Computed values

AM05 gives Cu3N in Pm-3m (+3% uniaxial strain along [111], other dimensions held) a lowest optical-branch frequency at the BZ center (negative for an imaginary mode) of 79.03 cm-1. PET-OMat-S (machine-learned potential) gives Ta3W2Nb in P4/mmm a volume of 17.5 Å³/atom. PET-OMat-S (machine-learned potential) predicts that V3Cr2 in Fmmm has a volume of 12.6 Å³/atom. r²SCAN gives MoPtSe4 in P-6m2 a calculated bandgap of 0.00 eV. GGA-PBEsol gives Cs6OSe2 in P-3m1 a C33 of 26.19 GPa, a C44 of 5.42 GPa, a Poisson's ratio (Voigt–Reuss–Hill average) of 0.306, a longitudinal sound velocity v_l (polycrystalline) of 2.348 km/s, a transverse elastic wave velocity in the polycrystal of 1.242 km/s and a Debye temperature from elastic constants of 124.4 K. HSE predicts that MgNiO2 in I41/amd (remark: not the ground state) has a lowest optical-branch frequency at the BZ center (negative for an imaginary mode) of 202.8 cm-1. HSE predicts that HfTiN2S in I4mm (+0.5% (001) biaxial strain) has a calculated E_g (direct) of 1.710 eV. HSE gives HfTi3N4 in Pm-3m an electronic density of states near the Fermi level (within about 0.2 eV) of 0.301 states/eV per atom. HSE06+D3(BJ) predicts that ZrPt2SSe5 in P3m1 (remark: doubtful: it includes the strain energy of another functional's geometry) has a formation energy from the elements of -0.81 eV per atom. r²SCAN gives Li7O2Cl3 in I4/mmm (at a pressure of 6 GPa) a volume of 11.3 Å³/atom. HSE12s gives ScAuAg in I4mm an electronic density of states near the Fermi level (within about 0.2 eV) of 0.291 states/eV per atom, a Fermi-surface average of v_F of 6.644 10⁵ m/s, a VRH shear modulus G of 48.71 GPa, a VRH Young's modulus of 126.9 GPa, a C11 of 137.4 GPa and a C12 of 101.1 GPa. DSH predicts that YFeB2O6 in R-3 (remark: not the ground state) has a maximum atom-resolved spin moment of 4.438 Bohr magnetons. AM05 predicts that AlN in Fm-3m (at a pressure of 15 GPa) has a calculated bandgap of 5.00 eV. Experiment gives AlN (P63mc) at ambient pressure a band gap of 6.28 eV. GGA-PBEsol gives GaAlB2N4 in R3m (-0.5% (0001) biaxial strain) (remark: without LO-TO splitting) a highest optical phonon frequency at Γ of 1150 cm-1. HSE predicts that CuS in F-43m (remark: doubtful: it relaxed to a cell whose proportions differ from the given one's by over 8%) has a calculated bandgap of 0.00 eV. GGA-PBEsol predicts that LaLuV2O8 in I-4m2 (remark: doubtful) has a directionally averaged hole effective mass (harmonic mean) of 1.575 m_e. HSE predicts that NaFeSe3 in R-3 has a maximum atom-resolved spin moment of 3.387 Bohr magnetons. PET-OMAD-S (machine-learned potential) gives Si-III (at a pressure of 4 GPa) a lowest optical-branch frequency at the BZ center (negative for an imaginary mode) of 37.01 cm-1. r²SCAN predicts that L10 NiPt has a lattice parameter a of 2.706 angstrom, a lattice constant c of 3.582 angstrom, a theoretical density of 16.06 g/cm³ and a mean NN distance of 2.621 angstrom. r²SCAN predicts that chalcopyrite InGaP2 in I-42d (remark: without LO-TO splitting) has a highest optical phonon frequency at Γ of 372 cm-1. Measurements on InGaP2 (alloy, F-43m) find a highest zone-centre phonon of 372 cm⁻¹ (infrared transmission). HSE predicts that Cs2CaI4 in I4/mmm (-0.8% (001) biaxial strain) has a calculated E_g (direct) of 4.968 eV. SevenNet-l3i5+D3(BJ) (machine-learned potential) predicts that Na2AlGaSe4 in I-42m has a volume of 22.0 Å³/atom. GGA-PBEsol gives VReS3Te in P3m1 an electronic density of states near the Fermi level (within about 0.2 eV) of 0.756 states/eV per atom. MACE-MPA-0 (machine-learned potential) predicts that MgTlO6I in P312 has a volume of 12.8 Å³/atom.